r²SCAN predicts that Ga1 O6 Ru1 Sr2 (C2/m) has an atomic volume of 11.9 Å³/atom.
r²SCAN gives Gd6CrSi2S14 (P1) an atomic volume of 21.2 Å³/atom.
r²SCAN gives Ca5 Si3 (I4/mcm) an atomic volume of 26.9 Å³/atom. Measurements on Ca5 Si3 (I4/mcm) find a volume of 27.13 Å³/atom (diffraction).
r2SCAN+rVV10 predicts that P2 Pu1 S6 (P42/m) has an atomic volume of 25.3 Å³/atom.
r²SCAN gives Er2Rh3Ge (R-3m) an atomic volume of 17.3 Å³/atom.
r²SCAN predicts that RuIr2Sn7 (Fmm2) has an atomic volume of 20.8 Å³/atom.
r2SCAN+rVV10 predicts that Fe1 Rb3 S3 (Cmce) has an atomic volume of 29.8 Å³/atom.
r²SCAN gives Ca3 Cu4 Ge4 (Immm) an atomic volume of 18.0 Å³/atom.
r²SCAN predicts that Dy1 Ho2 O6 Rb3 (C2/m) has an atomic volume of 16.9 Å³/atom.
r²SCAN predicts that Ge6 Mn4 Zr1 (Fmm2) has an atomic volume of 16.0 Å³/atom.
r²SCAN gives O7 Ti3 Tl2 (P21/m) an atomic volume of 14.6 Å³/atom.
r2SCAN+rVV10 predicts that C30H18F12N6P2RhS6 (C2/m) has an atomic volume of 11.4 Å³/atom.
r²SCAN predicts that Cu2 La2 Zn15 (R-3m) has an atomic volume of 16.0 Å³/atom.
r²SCAN gives La3MoC3 (Cmcm) an atomic volume of 20.1 Å³/atom.
r²SCAN gives O6 Sc2 Se1 (P321) an atomic volume of 11.1 Å³/atom.
r2SCAN+U predicts that Ca2 Co1 Nb2 O8 (C2/c) has an atomic volume of 12.2 Å³/atom.
r²SCAN predicts that Ag4 Ca1 Mg1 (P6/mmm) has an atomic volume of 21.2 Å³/atom.
r²SCAN predicts that indium orthovanadate (InVO4) (I41/amd) has an atomic volume of 12.2 Å³/atom. In the lab, InVO4 (Cmcm) shows a volume of 13.53 Å³/atom (diffraction).
r²SCAN gives Fe4 Ge2 Lu1 (P42/mnm) an atomic volume of 14.8 Å³/atom.
r2SCAN+U predicts that Cs2 F6 Mn1 Zn1 (Fm-3m) has an atomic volume of 15.6 Å³/atom.
r²SCAN gives Al1 K1 P1 (C2/m) an atomic volume of 24.0 Å³/atom.
r²SCAN gives Na2 O6 Rh3 (C2/m) an atomic volume of 11.7 Å³/atom.
r²SCAN predicts that Cu2 Ga1 La1 P1 (I4mm) has an atomic volume of 17.3 Å³/atom.
r2SCAN+rVV10 predicts that Ga2 O1 Sr8 (C2/m) has an atomic volume of 39.0 Å³/atom.